{"formula": "MgCu3O4", "sg": "P4mm", "xc": "rev-vdW-DF2", "formation energy from the elements [eV atom⁻¹]": -1.05}
{"formula": "rock-salt cesium chloride", "sg": "Fm3̄m, no. 225", "case": "+1% (001) biaxial strain", "xc": "HSE06@PBE", "calculated Eg (direct) [eV]": 6.274, "experiment": "unstrained CsCl (Pm-3m): band gap = 8.4 eV (approximate, exciton absorption not clearly separated, optical absorption)"}
{"formula": "ZnSiO3", "sg": "Imm2", "xc": "SevenNet-l3i5+D3(BJ) (machine-learned potential)", "frequency of the lowest Γ-point optical mode (negative values denote imaginary frequencies) [cm-1]": 94.29}
{"formula": "TiAl₂PbO₆", "sg": "R32, no. 155", "xc": "MACE-MPA-0 (machine-learned potential)", "mean atomic volume [A^3/atom]": 10.6}
{"formula": "Sr2PbSnO6", "sg": "Fm-3m", "case": "on the lattice of Sr2TiSnO6", "xc": "DFT-PBEsol", "conduction-band effective mass [mₑ]": 0.20}
{"formula": "MoTaN₂", "sg": "Imm2, no. 44", "case": "uniaxially strained by -1.2% along [010]", "xc": "PET-OMAD-S (machine-learned potential)", "E_strain [meV per atom]": 2.514, "tension-positive uniaxial stress [GPa]": -6.516}
{"formula": "L12 NiFe₃", "case": "uniaxially strained by +1% along [001]", "xc": "MACE-MPA-0 (machine-learned potential)", "E_strain [meV per atom]": 0.194, "tension-positive uniaxial stress [GPa]": 0.556}
{"formula": "Pt2Ru2GeSi3", "sg": "Pm", "case": "+3% biaxial strain in the (001) plane", "xc": "DFT-PBEsol", "remark": "doubtful", "average DOS within approximately ±0.2 eV of the Fermi level [states/eV per atom]": 0.196}
{"formula": "NbTaAl₂O₈", "sg": "Pnc2, no. 30", "xc": "MACE-MPA-0 (machine-learned potential)", "K0 [GPa]": 217}
{"formula": "alpha-MoB2", "sg": "P6/mmm", "xc": "BLYP", "frequency of the lowest Γ-point optical mode (negative values denote imaginary frequencies) [cm-1]": 239.3}
{"formula": "Ni₅Y", "sg": "P6/mmm, no. 191", "case": "+2% (0001) biaxial strain", "xc": "MACE-MPA-0 (machine-learned potential)", "mean atomic volume [A^3/atom]": 14.0, "experiment": "unstrained Ni5Y (P6/mmm): volume = 13.65 Å³/atom (diffraction)"}
{"formula": "ZnCdTe₂", "sg": "R3̄m, no. 166", "xc": "PET-OMat-S (machine-learned potential)", "mean atomic volume [A^3/atom]": 26.5}
{"formula": "ZnCdNiFe", "sg": "Pmm2, no. 25", "case": "+2.4% (001) biaxial strain", "xc": "DFT (LDA)", "total magnetic moment per atom [μ_B/atom]": 0.75}
{"formula": "InAl₃La₂", "sg": "Pmm2, no. 25", "case": "+2% (001) biaxial strain", "xc": "DFT-PBE", "average DOS within approximately ±0.2 eV of the Fermi level [states/eV per atom]": 0.540}
{"formula": "AlV₂Nb₂B₃", "sg": "P6₃/mmc, no. 194", "xc": "DFT-PBE", "formation energy from the elements [eV atom⁻¹]": -0.41}
{"formula": "Zn₄CdSSe₄", "sg": "R3m, no. 160", "case": "uniaxially strained by +0.75% along [0001]", "xc": "DFT-PBE", "mean lateral strain ε_lat [%]": -0.191}
{"formula": "SnCuAg₂", "sg": "P3m1, no. 156", "xc": "PET-MAD-S 1.6 (machine-learned potential)", "frequency of the lowest Γ-point optical mode (negative values denote imaginary frequencies) [cm-1]": 48.70}
{"formula": "Zn₃CdO₄", "sg": "Cm, no. 8", "xc": "HSE06@PBE", "calculated band gap [eV]": 1.93, "experiment": "Zn3CdO4 (alloy, P63mc): band gap = 2.46 eV (film, near-band-edge luminescence)"}
{"formula": "hafnia", "sg": "Pnma, no. 62", "xc": "DFT-PBEsol", "conduction-band effective mass [mₑ]": 0.71}
{"formula": "Ni₉Mo₂Ti", "sg": "R3m, no. 160", "xc": "PET-OMat-S (machine-learned potential)", "C44 [GPa]": 66.88}
{"formula": "B2 ZrRu", "sg": "Pm-3m", "xc": "DFT-PBE", "average DOS within approximately ±0.2 eV of the Fermi level [states/eV per atom]": 0.314, "Fermi velocity averaged over the Fermi surface [10⁵ m/s]": 6.586, "VRH shear modulus G [GPa]": 80.12, "Young's modulus (Voigt–Reuss–Hill average) [GPa]": 209.7, "C11 [GPa]": 333.6, "C12 [GPa]": 107.6}
{"formula": "Pb2CGe", "sg": "P3m1", "xc": "PET-OMat-S (machine-learned potential)", "remark": "without LO-TO splitting", "maximum zone-center phonon frequency (no LO-TO splitting) [cm-1]": 404}
{"formula": "ZrIn₂SnO₆", "sg": "R32, no. 155", "xc": "MACE-MPA-0 (machine-learned potential)", "remark": "without LO-TO splitting", "maximum zone-center phonon frequency (no LO-TO splitting) [cm-1]": 597}
{"formula": "NbTaLuLaO₈", "sg": "P2, no. 3", "case": "+1% (010) biaxial strain", "xc": "DFT-r2SCAN", "mean atomic volume [A^3/atom]": 13.0}
{"formula": "Ni2PClBr2", "case": "sheet", "xc": "DFT-PBEsol", "remark": "doubtful", "work function [eV]": 5.54}
{"formula": "Al₂CuCo₂", "sg": "R3m, no. 160", "xc": "EAM (force field)", "VRH shear modulus G [GPa]": 34.99, "Young's modulus (Voigt–Reuss–Hill average) [GPa]": 92.26, "C11 [GPa]": 135.3, "C12 [GPa]": 59.65, "C13 [GPa]": 53.07, "C33 [GPa]": 161.2}
{"formula": "Zn₂STe", "sg": "P3m1, no. 156", "case": "uniaxially strained by -2.25% along [11̄00]", "xc": "LDA (VWN)", "remark": "doubtful: the gap is so narrow that the bands may be crossed or inverted", "calculated Eg (direct) [eV]": 0.020}
{"formula": "CuH₄CoO₄", "sg": "P1̄, no. 2", "xc": "rVV10", "formation energy from the elements [eV atom⁻¹]": -0.87}
{"formula": "AlSc₂N₃", "sg": "Immm, no. 71", "xc": "DFT-PBE", "remark": "doubtful", "conduction-band effective mass [mₑ]": 0.31}
{"formula": "wurtzite AlN", "sg": "P63mc", "case": "+0.8% uniaxial strain along [11-20]", "xc": "HSE06@PBE", "calculated Eg (direct) [eV]": 5.477, "experiment": "unstrained AlN (wurtzite, P63mc): band gap = 6.2 eV (298 K)"}
{"formula": "I-gold monobromide", "xc": "optB88-vdW", "calculated Eg (direct) [eV]": 1.683}
{"formula": "Cu₂AgCd", "sg": "P4/mmm, no. 123", "xc": "DFT-PBEsol", "remark": "doubtful", "mean atomic volume [A^3/atom]": 14.7}